Calculated properties

| compound | space group | system | theory | remark | result | experiment |
|---|---|---|---|---|---|---|
| Rb2ThF6 | P-62m | - | r2SCAN+rVV10 | - | E_form -3.92 eV atom⁻¹ | - |
| CsNbMoO6 | Ima2 | - | r2SCAN, of the electrons alone, at long wavelengths | - | refraction index 2.232; refractive index anisotropy (Δn) 0.177 | - |
| Bi2SeCl | R-3m | temperature: 300 | r²SCAN | - | S (undoped, 300 K, both scattering models in agreement) -18 μV/K | - |
| HfGeTe | P4/nmm | - | r2SCAN+rVV10 | - | atomic volume 21.1 Å3/atom | volume 21.22 Å³/atom (diffraction) |
| Ac3Cu3Sb4 | I-43d | - | r²SCAN | without LO-TO splitting | highest Γ-point phonon frequency 142 1/cm | - |
| 1T-Sc2CCl2 | - | temperature: 600, doping: 21 | scattering in proportion to the density of states in r2SCAN with spin-orbit coupling | - | S (n-type, 10²¹ cm⁻³, 600 K, 1/τ ∝ DOS) -88 μV/K; Seebeck coefficient α with DOS-proportional scattering at a p-type doping level of 10²¹ cm⁻³ and 600 K 117 μV/K | - |
| Na2W2O7 | Cmc2_1 | gap: G0W0 | G₀W₀@r2SCAN | - | minimum vertical gap from one-shot GW before the excitonic correction 4.15 eV | - |
| NbO2Br | P21/m | - | r2SCAN+rVV10 | - | crystallographic density Dx 4.91 g/cm³; energy relative to the most stable decomposition products -11 meV/atom; cohesion energy 5.86 eV atom⁻¹ | - |